Computed values

crystal & symmetry & case & method & remark & result & experimental value \\
\hline
Mg$_{8}$SSe$_{7}$ & P3m1 & - & LDA & - & hole mass (harmonic mean over directions) 0.654 m_e & - \\
AsCdI & P2$_{1}$/m & - & rMGGAC & - & density of states within about 0.2 eV of the Fermi level 0.177 states/eV per atom & - \\
Co$_{5}$MoPt$_{6}$ & Immm & at 2 GPa & PBEsol & - & magnetic moment 0.74 μB per atom & - \\
CaMoZr$_{2}$ & P4/mmm & - & revTPSS & - & formation energy 0.16 eV per atom & - \\
AgIn$_{3}$Ni$_{8}$ & R3m & - & PET-OMat-S (machine-learned potential) & - & shear modulus (Hill average) 39.87 GPa; Young's modulus (Hill average) 109.0 GPa; elastic constant C11 195.3 GPa; elastic constant C12 110.5 GPa; elastic constant C13 104.7 GPa; elastic constant C33 194.1 GPa & - \\
Ag$_{2}$CO$_{3}$ & P2$_{1}$/m & - & G0W0+BSE & - & binding energy of the lowest direct exciton 0.571 eV; refractive index at 589 nm with excitons 1.987 & - \\
C$_{13}$H$_{17}$F$_{2}$N$_{5}$O$_{2}$Pt & P$\bar{1}$ & - & BEEF-vdW & doubtful & electron effective mass 3.55 electron masses & - \\
epsilon-Bi$_{2}$O$_{3}$ & Pccn & uniaxial strain ε = +1% along [100] & r²SCAN & - & volume 18.2 Å³ per atom & unstrained Bi2O3 (Pccn): volume = 17.62 Å³/atom (293 K, diffraction) \\
Fe$_{6}$Ni$_{2}$PdPt & P4mm & biaxial ε$_{∥}$ = -3%, (001) plane & PBEsol & - & volume 12.0 Å³ per atom & - \\
Ru3Ni7 & C2/m & - & HSE06 & - & magnetic moment 1.14 μB per atom & - \\
tetragonal O$_{2}$Zr & - & +1.5% shear deformation between [100] and [001] & LDA & - & calculated band gap 3.97 eV & unstrained O2Zr (tetragonal, P42/nmc): band gap = 5.8 eV \\
HfZr2Ag & P4/mmm & +2% biaxial strain in the (110) plane & r²SCAN & - & density of states within about 0.2 eV of the Fermi level 0.802 states/eV per atom; mean Fermi velocity 2.693 10⁵ m/s; energy relative to the unstrained cell 6.466 meV/atom; mean in-plane stress, positive in tension 2.456 GPa & - \\